DFT results

Formula, Space group, Case, Functional, Remark, Theoretical band gap [eV], expt.
1T-VSe2, P-3m1, -, r2SCAN0, -, 0.00, -
GaS9SbSm4, Aea2, geometry: r2SCAN, an optimally tuned hybrid, 4f levels left out, 3.43, band gap 2.23 eV (orthorhombic)
tetragonal barium carbide, I4/mmm, -, SCAN, -, 1.92, -
N8Si5Sr2, Pmn21, -, AM05, -, 3.25, "optical gap 4.68 eV (at an unstated temperature, by diffuse reflection, on a powder)"
antimony telluroiodide, C2/m, structure relaxed with r2SCAN+rVV10, B3LYP, it relaxed far from the starting structure, 1.65, "SbTeI (phase not stated): optical gap 1.25 eV (along c, E parallel to c)"
CsErZnTe3, Cmcm, -, HSE06+D3, 4f levels left out, 1.95, band gap 2.12 eV (approximate value)
alpha-potassium bifluoride, -, -, rVV10, -, 6.81, -
boron subphosphide, R-3m, geometry: r2SCAN, an optimally tuned hybrid, -, 3.45, "band gap 3.3 eV (boron carbide type, 300 K, indirect, E perpendicular to c, optical absorption)"
tetragonal scheelite bismuth vanadate, -, -, DFT-r2SCAN, -, 2.42, -
filled skutterudite CeOs4P12, -, -, DFT-HSE06, -, 0.08, "optical gap 0.3 eV (filled skutterudite, optical)"
cesium lithium sulfate, Pnma, -, rev-vdW-DF2, -, 5.30, -
strontium lithium nitridoaluminate, P-1, geometry: r2SCAN, G₀W₀@HSE06, -, 5.08, band gap 4.7 eV